DFT results

## tetragonal cupric bromide (CuBr2) (P4/mmm)
GFN1-xTB (tight binding) results
elastic modulus C44: -1.75 GPa

## cinnabar mercuric telluride
PET-OMat-S (machine-learned potential) results
elastic modulus C44: 11.56 GPa
ν (Hill average): 0.215
polycrystalline P-wave velocity: 1.681 km/s
polycrystalline shear wave velocity: 1.013 km/s
Debye temperature from elastic wave velocities: 103.1 K
experiment: HgTe (F-43m): Poisson's ratio 0.35 (290 K, Hill average from single-crystal stiffnesses), longitudinal speed of sound 2.76 km/s (298 K), Debye temperature 141.5 K

## hexagonal InNbC2 (P63mc)
PET-OMAD-S (machine-learned potential) results
elastic modulus C44: 38.48 GPa
ν (Hill average): 0.370
polycrystalline P-wave velocity: 5.568 km/s
polycrystalline shear wave velocity: 2.527 km/s
Debye temperature from elastic wave velocities: 343.3 K

## stannite-type CZGS
CHGNet 0.3.0 (machine-learned potential) results
elastic modulus C44: 15.40 GPa
ν (Hill average): 0.426
polycrystalline P-wave velocity: 4.360 km/s
polycrystalline shear wave velocity: 1.564 km/s
Debye temperature from elastic wave velocities: 198.1 K
experiment: Debye temperature 340 K (polycrystal, from elastic constants, from ultrasonic pulse-echo speeds of sound)

## rhombohedral CdSnSb2 (R3m)
PET-OMAD-S (machine-learned potential) results
elastic modulus C44: 13.64 GPa

## trigonal Hg2SeTe (P3m1)
PET-OMat-S (machine-learned potential) results
elastic modulus C44: 11.54 GPa
ν (Hill average): 0.336
polycrystalline P-wave velocity: 2.669 km/s
polycrystalline shear wave velocity: 1.327 km/s
Debye temperature from elastic wave velocities: 136.9 K

## trigonal In5BN6 (P31m)
PET-MAD-S 1.6 (machine-learned potential) results
elastic modulus C44: 67.68 GPa
ν (Hill average): 0.312
polycrystalline P-wave velocity: 6.152 km/s
polycrystalline shear wave velocity: 3.215 km/s
Debye temperature from elastic wave velocities: 450.9 K

## GaP (P63mc), on the lattice of GaAs
PET-MAD-S 1.6+D3(BJ) (machine-learned potential) results
elastic modulus C44: 39.19 GPa
ν (Hill average): 0.146
polycrystalline P-wave velocity: 5.438 km/s
polycrystalline shear wave velocity: 3.502 km/s
Debye temperature from elastic wave velocities: 405.7 K
experiment: unstrained GaP (F-43m): Poisson's ratio 0.244 (isotropic average of measured elastic constants), longitudinal speed of sound 6.32 km/s (298 K), transverse speed of sound 3.75 km/s, Debye temperature 446 K (300 K)